Computed values

According to MACE-MPA-0 (machine-learned potential), LiAl7 (P-6m2) has a V/N of 16 Å3/atom.
According to DFT (PBEsol), ordered HgTe0.5S0.5 (R-3m) (on the lattice of Pb2TeS) has a calculated band gap of 0.0 eV.
According to HSE06 hybrid DFT, a two-dimensional (2D) nanosheet of Bi2Te2S has a calculated direct gap E_g,dir of 1.787 eV.
At the SevenNet-l3i5 (machine-learned potential) level, ordered CdS0.5Se0.5 (P63mc) (remark: without LO-TO splitting) shows a highest Γ-point phonon frequency of 265 cm⁻¹.
According to DFT (PBE), ordered Hf0.75Zr0.25O2 (P-4m2) (+1% biaxial strain in the (100) plane) has a calculated direct gap E_g,dir of 4.326 eV.
At the B3LYP+D3(BJ)-ATM level, ordered InP0.5As0.5 (R3m) shows a calculated direct gap E_g,dir of 1.167 eV.
According to PET-OMat-S (machine-learned potential), Pb2TiCrO6 (P4/mmm) has an elastic stiffness coefficient c44 of 93.63 GPa.
At the r2SCAN meta-GGA level, AlB5N4P2 (Cm) shows a calculated band gap of 0.5 eV.
According to DFT (PBE), a two-dimensional (2D) nanosheet of ZrSn2S6 (zirconium tin sulfide) (on the lattice of ZrSn2Se6) has an electron affinity (EA) of 6.0 eV.
According to HSE06@PBE, paraelectric LN has a calculated band gap of 4.5 eV. When LiNbO3 (R3c) is measured, the optical gap is 3.7 eV (298 K).
According to DFT (PBE), Sr2HfTiO6 (Amm2) has a lattice parameter a of 7.997 Å, a unit-cell parameter b of 5.776 Å, a c-axis lattice parameter of 5.845 Å, a mass density of 6.122 g/cm^3, an average nearest-neighbour interatomic distance of 2.078 Å and a minimum distance from Sr to its nearest neighbors of 2.639 Å.
According to r2SCAN+D3(BJ), paraelectric SbSI (Pnma) has a lattice parameter a of 8.644 Å, a unit-cell parameter b of 4.080 Å, a c-axis lattice parameter of 10.25 Å, a mass density of 5.159 g/cm^3, an average nearest-neighbour interatomic distance of 2.687 Å and a minimum distance from S to its nearest neighbors of 2.478 Å. Experiment gives SbSI (Pnma) a = 8.52, b = 4.1, c = 10.13 Å (diffraction, on the paper's own axes) and a density of 5.33 g/cm³ (308 K, X-ray).
At the DFT (PBE) level, Sr3SiSe (P3m1) (at 1 GPa) shows a V/N of 34 Å3/atom.
According to optB88-vdW, 4H-zinc(II) sulfide (P63mc) (started as P63mc (form 1)) has a V/N of 20 Å3/atom. In the lab, it shows a volume of 19.81 Å³/atom (4-layer polytype, diffraction).
According to HSE06 hybrid DFT, SiGe2Sb4 (P21/m) has a calculated band gap of 0.0 eV.
At the DFT (PBE) level, Al5NP4 (Imm2) (+0.8% uniaxial strain along [010]) shows a V/N of 18 Å3/atom.
At the DFT (PBEsol) level, HfSi4C3Ge2 (I-4m2) (-2% uniaxial strain along [001]) shows an electronic density of states near the Fermi level (within about 0.2 eV) of 0.286 states/eV per atom and a stress along the uniaxial loading direction (positive for tension) of -2.714 GPa.
At the RPBE level, Ba3SnTi2O9 (barium tin titanium oxide) (P4/mmm) shows a CBM effective mass of 0.65 m0.
At the DFT (PBE) level, SrV2C2 (strontium vanadium carbide) (P4mm) (spins alternating (110) planes) shows a V/N of 17 Å3/atom.
At the PBE+U level, Ni2CrGa3O8 (nickel chromium gallium oxide) (P1) shows a net magnetic moment μ of 0.0 μB/atom.
According to rev-vdW-DF2, MoTeO6 (Pmn21) (-2% biaxial strain in the (010) plane) (remark: doubtful) has an electronic density of states near the Fermi level (within about 0.4 eV) of 0.164 states/eV per atom.
At the r2SCAN meta-GGA level, Co3Pt2Si10 (cobalt platinum silicide) (I4/mmm) (-0.5% biaxial strain in the (100) plane) shows a V/N of 14 Å3/atom.
According to PET-OMat-S (machine-learned potential), KPb2SbF2 (P-6m2) (at 2 GPa) has a V/N of 25 Å3/atom.
According to r2SCAN meta-GGA, Ti3AlC2 (P63/mmc) has an electronic density of states near the Fermi level (within about 0.4 eV) of 0.297 states/eV per atom.